Computed values

According to PBEsol, HfTiN (hafnium titanium nitride) (No. 65) has a cell volume per atom of 13.5 A^3/atom.
At the vdW-DF-C09 level, Cu3CoNi2P3 (copper cobalt nickel phosphide) (No. 38) (-0.5% isotropic strain within the (010) plane) shows a cell volume per atom of 11.6 A^3/atom.
At the SevenNet-0 (machine-learned potential) level, TiMo2SnS8 (C2/m) shows a cell volume per atom of 20.7 A^3/atom.
At the PET-MAD-S 1.6 (machine-learned potential) level, La2Cl3Br3 (No. 174) shows a cell volume per atom of 29.0 A^3/atom.
At the MACE-MPA-0 (machine-learned potential) level, A-type scandium oxide shows a cell volume per atom of 11.3 A^3/atom. When Sc2O3 (Ia-3) is measured, the volume is 11.80 Å³/atom (diffraction).
At the PET-OMat-S (machine-learned potential) level, Si5C3 (No. 8) (-0.8% isotropic strain within the (001) plane) shows a cell volume per atom of 12.7 A^3/atom.
According to PBE+D3(BJ), W3MoSe8 (tungsten molybdenum selenide) (No. 25) has a cell volume per atom of 19.8 A^3/atom.
At the PET-MAD-S 1.6 (machine-learned potential) level, InAl3C3 (indium aluminum carbide) (No. 187) shows a cell volume per atom of 13.7 A^3/atom.
According to MACE-MPA-0 (machine-learned potential), Eu3CdO4 (europium cadmium oxide) (No. 221) has a cell volume per atom of 15.8 A^3/atom.
According to PET-OMat-S (machine-learned potential), intermetallic FeCoNi (No. 44) (uniaxial strain ∥ [010]: -1%) has a cell volume per atom of 11.1 A^3/atom.
According to PBEsol, GaAl3N4 (gallium aluminum nitride) (No. 156) (-1% isotropic strain within the (0001) plane) has a cell volume per atom of 10.5 A^3/atom.
At the MS2 level, face-centered cubic aluminum shows a cell volume per atom of 16.3 A^3/atom. Experimentally, Al (Fm-3m) has a volume of 16.41 Å³/atom (diffraction).
At the PET-OMAD-S+D3(BJ) (machine-learned potential) level, In4Te2SeS (No. 156) shows a cell volume per atom of 29.1 A^3/atom.
According to PET-MAD-S 1.6 (machine-learned potential), CsTlPtCl3Br3 (No. 160) has a cell volume per atom of 30.7 A^3/atom.
At the GFN1-xTB (tight binding) level, AlB3N2P2 (No. 160) shows a cell volume per atom of 10.5 A^3/atom.
According to PBEsol, GaInAl2N4 (gallium indium aluminum nitride) (No. 123) has a cell volume per atom of 9.9 A^3/atom.